compound & space group & case & method & remark & result & lab value \\
\hline
trigonal Al2Cu & P-3m1 & +0.5% [1-100] uniaxial strain & PET-MAD-S 1.6 (machine-learned potential) & - & volume per atom 14.3 Å³ per atom & unstrained Al2Cu (I4/mcm): volume = 14.96 Å³/atom (diffraction) \\
rock-salt LiBr & Fm-3m & - & DFT-r2SCAN & - & m_e* 0.37 m0 & - \\
MnCl3 & - & isolated sheet, in the unit cell of TiCl3 & DFT-PBE & - & calculated energy gap 0.00 eV & - \\
wurtzite CdS & - & - & DFT (LDA) & - & Hill shear modulus 17.32 GPa; isotropic Young's modulus in the Voigt–Reuss–Hill (VRH) scheme 48.27 GPa; elastic modulus C11 99.72 GPa; elastic modulus C12 67.67 GPa; elastic modulus C13 58.24 GPa & shear modulus = 15 GPa (hexagonal, 293 K, polycrystal average from single-crystal data), Young's modulus = 42 GPa, C11 = 84.3 GPa (wurtzite), C12 = 58.1 GPa (wurtzite, 300 K), C13 = 46.2 GPa (single crystal, 298 K) \\
orthorhombic PbZrO3 & Pnma & - & MACE-MPA-0 (machine-learned potential) & doubtful & volume per atom 14.6 Å³ per atom & PbZrO3 (Pbam): volume = 14.25 Å³/atom (300 K, diffraction) \\
tetragonal V2N & P42/mnm & - & MACE-MPA-0 (machine-learned potential) & - & enthalpy of formation -0.98 eV/atom & V2N (P-31m): formation enthalpy = -264.5 kJ/mol (298 K) \\
monoclinic SnHfO4 & P21/c & - & PBE0@PBE & - & calculated energy gap 4.80 eV & - \\
SnSiO4 & C2 & -1.5% biaxial strain in the (100) plane & DFT-PBE & - & volume per atom 18.0 Å³ per atom & - \\
orthorhombic In4Te3S & Cmmm & - & DFT-PBE & - & volume per atom 32.2 Å³ per atom & - \\
B20 FeSi & - & P = 4 GPa & GW (G0W0 from PBE) & doubtful: the step to a band edge, which was taken from another method's bands, may not hold here & calculated E_g (direct) 0.202 eV & FeSi (cubic FeSi (B20), P213) at ambient pressure: smallest direct gap = 0.07 eV (single crystal, 7 K, spectroscopic ellipsometry) \\
cubic Mn3Cr4O6F6 & I-43m & - & DFT-r2SCAN & - & maximum spin magnetic moment on a single atom 4.450 Bohr magnetons & - \\
Laves phase RbBi2 & - & - & PET-OMat-S (machine-learned potential) & - & volume per atom 38.0 Å³ per atom & - \\
hexagonal WPb2 & P6222 & - & MACE-MPA-0 (machine-learned potential) & - & volume per atom 22.2 Å³ per atom & - \\
rhombohedral SbAlP2 & R3m & - & PET-MAD-S 1.6 (machine-learned potential) & without LO-TO splitting & highest Γ-point phonon frequency 503 1/cm & - \\
ZrSi7C8 & P3m1 & - & DFT-PBE & - & m_e* 0.96 m0 & - \\
rhombohedral Pt4S4SeTe3 & R3m & - & rSCAN & - & m_e* 0.37 m0 & - \\
tetragonal PbZnTe2 & I4/mcm & P = 4 GPa & DFT-PBEsol & - & calculated energy gap 0.00 eV & - \\
Co & Fm-3m & - & EAM (force field) & - & Hill shear modulus 59.92 GPa; isotropic Young's modulus in the Voigt–Reuss–Hill (VRH) scheme 161.4 GPa; elastic modulus C11 213.5 GPa; elastic modulus C12 157.4 GPa; elastic modulus C44 99.07 GPa; Hill-averaged Poisson ratio 0.347 & Young's modulus = 199.7 GPa (β (fcc), 298 K), C11 = 225 GPa (298 K), C12 = 160 GPa (298 K), C44 = 92 GPa (298 K), Poisson's ratio = 0.337 (β (fcc), 298 K); Co (P63/mmc): shear modulus = 75 GPa \\
SnGeSe2 & - & isolated sheet & HSEsol & - & ionization potential 5.15 eV & - \\
tetragonal Mn2HgTe3 & I-4m2 & (110)-layered antiferromagnetic order & DFT-PBE & doubtful: it includes the strain energy of another functional's geometry & energy difference ΔE with respect to the ferromagnetically initialised state -129.8 meV per Mn atom & - \\
SnS2 & - & sheet, +0.75% biaxial strain in its plane & PET-OMat-S (machine-learned potential) & - & lowest zone-centre optic mode frequency (negative when imaginary) 186.5 1/cm & - \\
Sc2GeSiO7 & C2/m & C2/m order with 0% unlike pairs & DFT (LDA) & doubtful: it includes the strain energy of another functional's geometry & enthalpy of formation -3.17 eV/atom & - \\
cubic Ti3VC4 & Pm-3m & - & SevenNet-0 (machine-learned potential) & without LO-TO splitting & highest Γ-point phonon frequency 606 1/cm & - \\
trigonal In2AlN3 & P3m1 & (0001) in-plane biaxial strain of -1% & DFT-PBE & doubtful: the gap is so narrow that the bands may be inverted & hole conductivity effective mass (directional harmonic mean) 0.193 m0 & - \\
orthorhombic BaTiO3 & Amm2 & (100) in-plane biaxial strain of -2.4% & SevenNet-l3i5 (machine-learned potential) & - & lowest zone-centre optic mode frequency (negative when imaginary) -194.7 1/cm & - \\
tetragonal Ti7C3N4 & I4mm & P = 1.5 GPa & LAK & - & DOS within ~0.4 eV of E_F 0.316 states/eV per atom & - \\
monoclinic AgSO3 & P21/m & - & HSE06@PBE & - & calculated energy gap 2.70 eV & - \\
IrRu3 & Cmmm & at 4 GPa & DFT-r2SCAN & - & total magnetic moment per atom 0.77 μB per atom & - \\
tetragonal Ba3Hf3Al2O2 & P-4m2 & - & DFT-PBE & - & enthalpy of formation -0.72 eV/atom & - \\
monoclinic HfZrSiGe & Pm & - & rVV10 & doubtful: it includes the strain energy of another functional's geometry & enthalpy of formation -0.68 eV/atom & - \\
monoclinic LuScSi2Se7 & C2 & P = 8 GPa & TPSS & - & hole conductivity effective mass (directional harmonic mean) 0.334 m0 & - \\
rhombohedral CsRbH2 & R-3m & - & PBE+D3 & doubtful & m_e* 0.48 m0 & - \\